First-principles data

triclinic CaO5Pb2 in P-1, no. 2 / r²SCAN0 / computed band gap: 2.4 eV
TiSn2 in Fddd / BLYP / computed band gap: 0.0 eV
monoclinic HfO5PbSi in C2/c, no. 15, biaxial ε_∥ = -1.5%, (100) plane / HSE06 hybrid DFT / computed band gap: 4.7 eV
β-Mn2O7V2 in C2/m, no. 12, -2.4% biaxial strain parallel to (001), zero out-of-plane strain / r²SCAN+SOC / computed band gap: 1.0 eV [measured: unstrained Mn2O7V2 (beta, monoclinic thortveitite-like, C2/m): band gap 1.75 eV (powder, UV-vis diffuse reflectance)]
tetragonal Ca3Hf2S7 in I4/mmm, no. 139, at the lattice parameters of Ca3Hf2Se7 / MVS / computed band gap: 1.1 eV
tetragonal HgPbSe2 in I-42d, no. 122 / DFT (PBEsol) / computed band gap: 0.8 eV
trigonal Cl6CsGeSb in P312, no. 149 / DFT (PBEsol) / computed band gap: 3.0 eV
orthorhombic CN6O in Pnma, no. 62, biaxial ε_∥ = +2.25%, (001) plane / r²SCAN0 / computed band gap: 5.9 eV
tetragonal AuNi4Pt5 in P4/mmm, no. 123 / DFT-LDA / computed band gap: 0.0 eV
monoclinic N8Si5Sn in Pm, no. 6, under +6.75% shear between [010] and [001] / GW (G₀W₀@r²SCAN) / computed band gap: 5.0 eV
corundum-type Mg4O9Ta2 in P-3c1, no. 165, biaxial ε_∥ = +0.75%, (0001) plane / HSE06 hybrid DFT / computed band gap: 5.9 eV
orthorhombic AgAsIn2S4 in Pmn2_1, no. 31 / r2SCAN meta-GGA / computed band gap: 0.0 eV